Within DFT-r2SCAN, Ti3B2Si in P63/mmc (-1.6% biaxial strain in the (0001) plane) is found to have a DOS near EF (about ±0.4 eV) of 0.501 states/eV per atom.
Ni5CoSi2Ge in Amm2, No. 38 was studied in PET-OMat-S (machine-learned potential), where its G_VRH equals 76.54 GPa and its Hill Young's modulus EH equals 202.4 GPa.
GdNiAl4 in Cmcm was studied in PBE+U, where its largest single-site spin moment (m_max) equals 6.920 μB.
Within DFT-r2SCAN, the cadmium vanadium nickel oxide Cd2V3NiO8 in P-1, No. 2 is found to have a largest single-site spin moment (m_max) of 1.810 μB.
Within DFT-r2SCAN, a 2D form of ordered W0.5Mo0.5Se2 (+2% biaxial strain in its plane) is found to have an electron affinity (EA) of 4.19 eV.
Within DFT-PBE, rhombohedral KNbO3 in R3m (+2% uniaxial strain along [0001]) is found to have an average volume per atom of 13.6 Å³ per atom. Measurements on unstrained KNbO3 (P4mm) find a volume of 12.98 Å³/atom (diffraction).
Within PBE+U, the potassium chromium tantalum oxide K2CrTa5O15 in Cmmm, No. 65 is found to have an average volume per atom of 13.4 Å³ per atom.
Within Stillinger-Weber (force field), Hg5S2Se2Te in Imm2, No. 44 (Imm2 order with 29% unlike pairs) is found to have an average volume per atom of 27.9 Å³ per atom.